| crystal | symmetry | functional | bulk modulus B$_{0}$ [GPa] | lab value |
|---|---|---|---|---|
| Sc$_{2}$OsZn intermetallic | Fm$\bar{3}$m | r2SCAN+rVV10 | 133 | - |
| Ba$_{3}$GeO$_{4}$ | Pnma | r²SCAN | 68 | - |
| K3SbTe3 | P213 | r²SCAN | 12 | - |
| Pd$_{5}$Cd$_{2}$In intermetallic | I4/mmm | r2SCAN+rVV10 | 152 | - |
| RbGe$_{3}$As$_{3}$ | Pnma | r²SCAN | 15 | - |
| copper gallium aluminum selenide (Cu$_{2}$GaAlSe$_{4}$) | I$\bar{4}$ | r²SCAN | 71 | - |
| YCu4Si2 | P42/mnm | r²SCAN | 129 | - |
| YLF (LiYF$_{4}$) | - | r²SCAN | 87 | bulk modulus = 81 GPa (Voigt average of ultrasonic elastic constants) |
| BaCo(PO$_{4}$)F | P2$_{1}$2$_{1}$2$_{1}$ | r2SCAN+U+rVV10 | 83 | - |
| potassium copper sulfide (KCuS) | Pnma | r²SCAN | 19 | - |
| Eu2Os2B2C | C2/m | r²SCAN | 94 | - |
| aphthitalite (K$_{3}$Na(SO$_{4}$)$_{2}$) | - | r2SCAN+rVV10 | 42 | - |
| niobium boride (Nb$_{3}$B$_{2}$) | P4/mbm | r²SCAN | 245 | - |
| Si2TeSe | Pm | r2SCAN+rVV10 | 25 | - |
| iron cobalt germanide (Fe$_{3}$Co$_{4}$Ge) | P4/mmm | r²SCAN | 201 | - |
| AlSiTe | R$\bar{3}$m | r2SCAN+rVV10 | 34 | - |